First-principles data

Within GGA-PBEsol, a (0001)-oriented Li2Sc2Zr5N8 surface (P3m1) is found to have a specific surface energy of 0.52 J m-2.

beta-Hg2MoO4 (P21/c) was studied in r2SCAN+rVV10, where its ΔH_f equals -1.38 eV atom⁻¹.

Within GGA-PBEsol, CsFeO2 (P213) is found to have a mass per unit volume of 5.09 g/cm3 and a formation energy with respect to competing phases of -106 meV atom⁻¹.

CsRbPt (P63/mmc) was studied in DD-r2SCANH with spin-orbit coupling, where its calculated band gap E_g equals 2.40 eV.

Within r2SCAN meta-GGA, a (131)-oriented ZrGe2 surface (Cmcm) is found to have a work function φ of 4.30 eV.

BaZrPb (I4/mmm) (treated as non-magnetic) was studied in r2SCAN+rVV10, where its cell volume per atom equals 33.4 Å^3/atom.

Within r2SCAN meta-GGA, LuZrGa4 (Imm2) is found to have a ΔH_f of -0.63 eV atom⁻¹.

Within r2SCAN meta-GGA, the (001) surface of Sc5O4N2 (Cmcm) is found to have a work function φ of 2.60 eV.

Within r2SCAN meta-GGA, a (112)-oriented La2ScGaO6 surface (P21/c) is found to have a specific surface energy of 1.20 J m-2.

Mg2Ni3O6 (C2/m) was studied in HSE06 hybrid DFT (remark: the magnetic order is undecided), where its total magnetic moment per atom equals 0.00 Bohr magnetons per atom.

Within r2SCAN meta-GGA, Y7CdGa16 (P6/mmm) is found to have a bulk elastic modulus of 77 GPa.

SrCd2As6O18 (R-3m) was studied in r2SCAN+rVV10, where its bulk elastic modulus equals 145 GPa.

Sc2Sn3Br12 (R3c) was studied in r2SCAN+rVV10, where its total magnetic moment per atom equals 0.00 Bohr magnetons per atom.

Within r2SCAN+rVV10, Cs3Ca2Cl7 (I4/mmm) is found to have a rigidity modulus of 11 GPa and an E-modulus of 28 GPa.

Within r2SCAN+rVV10, NaTaTe2 (P21/m) is found to have a mass per unit volume of 7.65 g/cm3, a formation energy with respect to competing phases of 45 meV atom⁻¹, an E_coh of 4.25 eV atom⁻¹ and a density of states at the Fermi level of 0.22 per eV per atom.

Within HSE06 hybrid DFT, Ag4SnGe3P4H12I8Br4 (P1) is found to have a cell volume per atom of 28.6 Å^3/atom.

Mg4Co7Ge (P-3m1) was studied in r2SCAN meta-GGA (remark: the magnetic order is undecided), where its total magnetic moment per atom equals 0.00 Bohr magnetons per atom.

The (112) surface of CrVO4-type InPO4 (Cmcm) was studied in r2SCAN meta-GGA, where its specific surface energy equals 0.69 J m-2.

Within r2SCAN meta-GGA, LaGeTaO6 (P312) is found to have a rigidity modulus of 60 GPa and an E-modulus of 158 GPa.

Within r2SCAN meta-GGA, HfTi2CN2 (P-3m1) is found to have a total magnetic moment per atom of 0.00 Bohr magnetons per atom.

Within r2SCAN+rVV10, Cs2HgSiTe4 (C2) is found to have a bulk elastic modulus of 13 GPa.

K2TiN2 (Ibam) was studied in GW (G0W0 from r2SCAN), where its calculated band gap E_g equals 3.35 eV.

KBa7In4Nb4O24 (P-43m) was studied in r2SCAN meta-GGA, where its ΔH_f equals -2.79 eV atom⁻¹.

Cu24As7PoS31Br (Cm) was studied in r2SCANh, where its total magnetic moment per atom equals 0.00 Bohr magnetons per atom.

Within r2SCAN meta-GGA, the (001) surface of HfAs2O5 (Pbcn) is found to have a specific surface energy of 0.43 J m-2.

3R-AgCoO2 was studied in r2SCAN+U, where its rigidity modulus equals 59 GPa and its E-modulus equals 160 GPa.

Cu16AuIn8Al7S32 (P-4) was studied in r2SCANh, where its mass per unit volume equals 4.38 g/cm3.

a (112)-oriented LaCu4P3 surface (P4/nmm) was studied in r2SCAN meta-GGA, where its energy of adsorption of H2O (r²SCAN meta-GGA) equals -0.75 eV, its energy of adsorption of NH3 (r²SCAN meta-GGA) equals -0.90 eV and its r2SCAN adsorption energy difference (H2O minus NH3) equals 0.15 eV.

LuRhO3 perovskite was studied in r2SCAN meta-GGA, where its ΔH_f equals -2.41 eV atom⁻¹. When it is measured, the formation enthalpy is -1180 kJ/mol, or -2.45 eV per atom (at 298 K, by a solid-electrolyte electrochemical cell).

Ag16Al15SbSe24S8 (P1) was studied in r2SCANh, where its cell volume per atom equals 23.9 Å^3/atom.

Li8Ge2TeSe7 (P21/m) was studied in r2SCAN+rVV10, where its bulk elastic modulus equals 30 GPa.

forsterite (Mg2SiO4) (Pnma) was studied in r2SCAN meta-GGA, where its rigidity modulus equals 84 GPa and its E-modulus equals 208 GPa. Measurements on it find a shear modulus of 82 GPa (forsterite, 298 K, polycrystalline average) and a Young's modulus of 201 GPa (orthorhombic, polycrystal, 293 K, isotropic average from single-crystal data).